First-principles data

DFT (PBEsol) predicts that zinc blende ZnO has a Poisson's ratio (Hill average) of 0.375, a longitudinal speed of sound in a polycrystal of 5.894 km/s, a transverse speed of sound in a polycrystal of 2.632 km/s and an elastic Debye temperature of 387.9 K. In the lab, ZnO (P63mc) shows a Poisson's ratio of 0.345 (isotropic average of measured elastic constants), a longitudinal speed of sound of 6.4 km/s (300 K), a transverse speed of sound of 2.945 km/s (300 K) and a Debye temperature of 414 K (calorimetric, T→0 limit from published cryogenic heat capacities).
DFT (r2SCAN) gives MnO2 in Fd-3m (remark: not the ground state) a Poisson's ratio (Hill average) of 0.233, a longitudinal speed of sound in a polycrystal of 6.989 km/s, a transverse speed of sound in a polycrystal of 4.122 km/s and an elastic Debye temperature of 614.3 K.